Simulation summary

| Formula | Symmetry | System | experiment | Functional | Remark | Volume [Å^3/atom] |
|---|---|---|---|---|---|---|
| AlCuAgPt | No. 47 | +2% biaxial strain in the (001) plane | - | GGA-PBEsol | - | 14.4 |
| monoclinic TaBiBa2O6 | - | -1.5% biaxial strain in the (100) plane | - | GGA-PBEsol | - | 15.4 |
| NbSiC2 | No. 186 | -0.8% uniaxial strain along [11-20] | - | GGA-PBE | - | 12.4 |
| rock-salt CsBr | Fm-3m | - | - | r2SCAN meta-GGA | - | 49.1 |
| Co4SiGe3 | No. 146 | +1% biaxial strain in the (0001) plane | - | GGA-PBEsol | - | 11.7 |
| rock-salt CsCl | Fm-3m | at 1 GPa | CsCl (Fm-3m) at ambient pressure: volume = 43.24 Å³/atom (diffraction) | LAK | - | 40.2 |
| GaBN2 | No. 156 | +0.8% biaxial strain in the (0001) plane | - | GGA-PBEsol | - | 8.7 |
| Al6Ni6RuSc4 | No. 229 | - | - | GGA-PBE | - | 14.9 |
| fluorite titanium dioxide | No. 225 | - | TiO2 (P42/mnm): volume = 10.41 Å³/atom (diffraction) | SevenNet-0+D3(BJ) (machine-learned potential) | - | 9.2 |
| Zn2SeTe | P2 | +2.4% biaxial strain in the (100) plane | - | Stillinger-Weber (force field) | doubtful: it relaxed to a cell whose proportions differ from the given one's by over 8% | 24.5 |
| CdPbH3F3 | Pmmm | - | - | SevenNet-l3i5 (machine-learned potential) | - | 19.8 |
| Zr2HfSiO8 | No. 12 | - | - | GGA-PBEsol | - | 11.3 |